First-principles data

SevenNet-0+D3(BJ) (machine-learned potential) predicts that MgSiO3 in C2/m, monoclinic has an average volume per atom of 10 Å³ per atom. Measurements on MgSiO3 (Pbca) find a volume of 10.41 Å³/atom (diffraction).